* orthorhombic ordered Si$_{0.5}$Ge$_{0.5}$ in Pmma: GFN1-xTB (tight binding) V/N 23.1 Å³/atom
* Co2Ge in Pnma: SevenNet-0 (machine-learned potential) V/N 11.7 Å³/atom
* orthorhombic ordered Mg$_{0.5}$Zn$_{0.5}$O in Pmn2$_{1}$, biaxial ε$_{∥}$ = -1%, (001) plane: SevenNet-l3i5 (machine-learned potential) V/N 12.8 Å³/atom
* RuSnPb2O6 in #123, P = 12 GPa: DFT-PBEsol V/N 12.1 Å³/atom
* hexagonal TiReSe$_{4}$ in P$\bar{6}$m2: PBE+D3(BJ) V/N 20.2 Å³/atom
* orthorhombic FeCoPdCu in Pmmm, biaxial ε$_{∥}$ = -3%, (001) plane: DFT-PBEsol V/N 11.7 Å³/atom
* In4Sb3P in P-43m, -0.75% uniaxial strain along [110]: MACE-MPA-0+D3(BJ) (machine-learned potential) V/N 32.2 Å³/atom
* tetragonal Pb$_{3}$CGe$_{2}$ in I$\bar{4}$m2: vdW-DF-cx V/N 28.0 Å³/atom
* hexagonal MoRu in P$\bar{6}$m2, at a pressure of 2.5 GPa: rev-vdW-DF2 V/N 14.6 Å³/atom
* GeSi3O8 in C2: PET-OMAD-S (machine-learned potential) V/N 14.7 Å³/atom
* trigonal GaAlNP in P3m1, biaxial ε$_{∥}$ = +0.8%, (0001) plane: SevenNet-l3i5 (machine-learned potential) V/N 15.6 Å³/atom
* Chevrel-phase Mo$_{6}$AgS$_{8}$, under uniaxial strain of +1.5% in the [1$\bar{1}$00] direction: PET-MAD-S 1.6 (machine-learned potential) V/N 18.8 Å³/atom
* D019 Ti$_{3}$Ga in P6$_{3}$/mmc, under uniaxial strain of +1.5% in the [11$\bar{2}$0] direction: r2SCAN+rVV10 V/N 16.1 Å³/atom [observed: unstrained Ti3Ga (P63/mmc): volume = 16.54 Å³/atom (diffraction)]
* InGaBi2 in R3m: LAK V/N 38.5 Å³/atom
* orthorhombic CuTa$_{3}$O$_{8}$ in Pmmn: DFT-PBEsol V/N 13.0 Å³/atom
* gray selenium (Se), biaxial ε$_{∥}$ = +2.4%, (11$\bar{2}$0) plane: PET-OMAD-S+D3(BJ) (machine-learned potential) V/N 23.0 Å³/atom [observed: unstrained Se (P3221): volume = 27.10 Å³/atom (diffraction)]